Ca8Pd6CuAg (Fmm2, No. 42), under biaxial strain of -4.5% in the (100) plane by r2SCAN → volume 22.9 Å3/atom
NbCoSe2 (P-4m2), +3.6% biaxial strain in the (001) plane by vdW-DF-cx → volume 21.1 Å3/atom
Ag3CuRu2 (Amm2, No. 38) by PBEsol → volume 14.8 Å3/atom
TiMo4Co (C2/m) by r2SCAN → volume 15.0 Å3/atom
Sc3Cd2In (P4/mmm), +2.4% biaxial strain in the (100) plane by BEEF-vdW → volume 22.9 Å3/atom
CsEuTe2 (P63/mmc), -1.2% uniaxial strain along [0001] by PET-OMat-S (machine-learned potential) → volume 43.0 Å3/atom
NiAl3 (Pmmm), -1.6% biaxial strain in the (001) plane by vdW-DF → volume 14.7 Å3/atom
Ge7C (Pm, No. 6) by SevenNet-0 (machine-learned potential) (remark: doubtful: it relaxed to a cell whose proportions differ from the given one's by over 8%) → volume 19.8 Å3/atom
PdHF6 (C2/m, No. 12) by rev-vdW-DF2 → volume 12.3 Å3/atom
Mg4CdZnS6 (P2/m) by r2SCAN → volume 17.9 Å3/atom
CSe2 (P42/mnm, No. 136), at 1.5 GPa by r²SCAN+D3(BJ) → volume 26.1 Å3/atom
BaSr2GaO4F (I4/mcm, No. 140) by r2SCAN → volume 15.2 Å3/atom
PuPt3 (Pm-3m, No. 221) by HSE06 (remark: doubtful) → volume 17.5 Å3/atom [observed: volume 17.32 Å³/atom (diffraction)]
KBe3MnF9 (P-6c2, No. 188) by PBE+U → volume 14.1 Å3/atom
Sr2Au2TiSe5 (C2/m, No. 12) by PBEsol → volume 23.0 Å3/atom
C18H10Cl2O2S2 (P-1, No. 2), at 2 GPa by PET-MAD-S 1.6+D3(BJ) (machine-learned potential) → volume 9.9 Å3/atom [observed: C18H10Cl2O2S2 (P-1) at ambient pressure: volume 11.20 Å³/atom (130 K, diffraction)]